Computed values

NaTl-type LiCd (111) (3.8 Å film) was studied in BLYP, where its calculated band gap equals 0.00 eV.

Within HSE06@PBE, a two-dimensional structure of WMoS2Te2 in No. 8 (1 layer) is found to have a calculated band gap of 1.70 eV.

Within DFT-HSE06, sodium orthoantimonate in No. 13 is found to have a calculated band gap of 3.72 eV.

Within LAK, the (100) surface of InGaAs2 in Pmn21 (6.2 Å film) is found to have a calculated band gap of 0.76 eV. In experiments on Ga0.5In0.5As (alloy, F-43m), the band gap is 0.72 eV (polycrystal, 300 K, direct, n = 5e16 to 2.5e18 cm-3, photoconductivity).

Within r2SCAN0, ScIn2GaN4 (11-20) in No. 166 (4.8 Å film) (remark: doubtful: the step to a band edge, which was taken from another method's bands, may not hold here) is found to have a calculated band gap of 0.67 eV.

Within HSEsol, the (100) surface of In2AsSb in Pmn21 (4.5 Å film) is found to have a calculated band gap of 1.84 eV. As measured, InAs0.50Sb0.50 (alloy, zinc blende, F-43m) has a band gap of 0.11 eV (film, 5 K, magneto-infrared transmission).

antimony(III) telluride (010) in No. 71 (6.2 Å film) was studied in DFT (LDA), where its calculated band gap equals 0.00 eV. In experiments on bulk Sb2Te3 (R-3m), the band gap is 0.3 eV (300 K).

ordered Ta0.5Nb0.5Te4 (100) in No. 89 (6.5 Å film) was studied in DFT (LDA), where its calculated band gap equals 0.00 eV.

rock-salt silver bromide (001) (5.8 Å film) was studied in DFT-PBE, where its calculated band gap equals 1.29 eV. In the lab, bulk AgBr (Fm-3m) shows a band gap of 2.5 eV (powder, UV-vis diffuse reflectance).

Au2CuSn (110) in No. 99 (7.5 Å film) was studied in DFT-PBE, where its calculated band gap equals 0.00 eV.

InGaAlAs3 (010) in No. 8 (4.1 Å film) was studied in HSE06@PBE, where its calculated band gap equals 2.30 eV.

Within DFT-PBE, a two-dimensional structure of WMoS2Se2 in No. 6 (1 layer) is found to have a calculated band gap of 1.62 eV. In experiments on WMoS2Se2 (alloy, P63/mmc), the optical gap is 1.74 eV (nanostructure, UV-Vis absorbance).

Within DFT-r2SCAN, Ti3Pt2NiGe3 (100) in No. 119 (6.2 Å film) is found to have a calculated band gap of 0.00 eV.

Within HSE06@PBE, K2HgO2 (100) in No. 139 (7.8 Å film) is found to have a calculated band gap of 2.75 eV.

A two-dimensional structure of Zn2NCl in No. 156 (1 layer) was studied in DFT (LDA), where its calculated band gap equals 0.46 eV. Measurements on bulk Zn2NCl (Pna21) find a band gap of 3.21 eV.

Within HSEsol, caesium oxide (001) in No. 58 (8.4 Å film) is found to have a calculated band gap of 1.04 eV. When bulk Cs2O (R-3m) is measured, the band gap is 2.0 eV (approximate).

Within HSE06@PBE, a two-dimensional structure of Si5GeP6 is found to have a calculated band gap of 2.54 eV.

NiMg (110) in No. 221 (6.4 Å film) was studied in DFT-PBE, where its calculated band gap equals 0.00 eV.

Within PBE0, HfZr2Ni3Sn3 in No. 44 is found to have a calculated band gap of 1.26 eV.

Within PBE0@PBE, a (11-20)-oriented slab of KO3Br (about 12 Å thick, with S for the outermost O) is found to have a calculated band gap of 5.15 eV.

InGa2As3 in I-4m2 was studied in PBE+D3(BJ), where its calculated band gap equals 0.00 eV.

Within DFT-PBE, C40 tantalum digermanide (0001) (6.7 Å film) is found to have a calculated band gap of 0.00 eV. In experiments on bulk TaGe2 (C40, P6222), the band gap is 0 eV (a metal, no gap).

Within DFT-PBE, Ni2SeS in P-6m2 is found to have a calculated band gap of 0.00 eV.

Within DFT-r2SCAN, TiCu2Al (110) in No. 99 (10.3 Å film) is found to have a calculated band gap of 0.00 eV.

Within HSE06@PBE, sodium tantalate in No. 161 is found to have a calculated band gap of 4.57 eV. As measured, NaTaO3 (phase not stated) has a band gap of 4.0 eV (powder, NiO-loaded photocatalyst).

Within DFT-PBE, Li6Sb2SeS5 in No. 1 is found to have a calculated band gap of 2.00 eV.

Within PBEsol+D3, rock-salt ZnO in Fm-3m is found to have a calculated band gap of 0.95 eV. When ZnO (wurtzite, P63mc) is measured, the band gap is 3.35 eV (300 K, direct).

Within HSE06@PBE, a two-dimensional structure of 2H-tungsten disulfide (1 layer) is found to have a calculated band gap of 2.42 eV. When WS2 (P63/mmc) is measured, the optical gap is 2.09 eV (film, 1 layer, 0 K, A exciton in transmission).

wurtzite magnesium telluride (11-20) in No. 186 (6.8 Å film) was studied in PW91, where its calculated band gap equals 2.75 eV. In experiments on bulk MgTe (β, wurtzite, P63mc), the band gap is 3.49 eV (direct).

ordered AlP0.5Sb0.5 in No. 115 was studied in DFT-HSE06, where its calculated band gap equals 1.26 eV.

HfZrN in No. 31 was studied in r2SCAN+SOC, where its calculated band gap equals 0.00 eV.

Within DFT-r2SCAN, the (010) surface of MnP-type CrP in Pnma (6.0 Å film) (remark: doubtful) is found to have a calculated band gap of 0.00 eV.